Computed values

Compound  Space group  Case  Method  Result  experimental value
Ag1 Br2 H1 Mg1  Pmmm  -  DFT-LDA  reciprocal of the direction-averaged inverse hole effective mass 0.850 m0  -
Al1 Ga1 P2  P3m1  -  MACE-MPA-0+D3(BJ) (machine-learned potential)  volume 20 Å^3/atom  -
Al1 Au1 Fe1 Mn1  F-43m  -  SCAN  magnetic moment 1.2 μB per atom  -
Ge1 Mg1 O3  R32  (11-20) in-plane biaxial strain of -0.8%  r2SCAN meta-GGA  calculated electronic band gap 3.9 eV  unstrained Ge1 Mg1 O3 (Pbca): optical gap = 5.68 eV (polycrystal, 295 K, diffuse reflectance)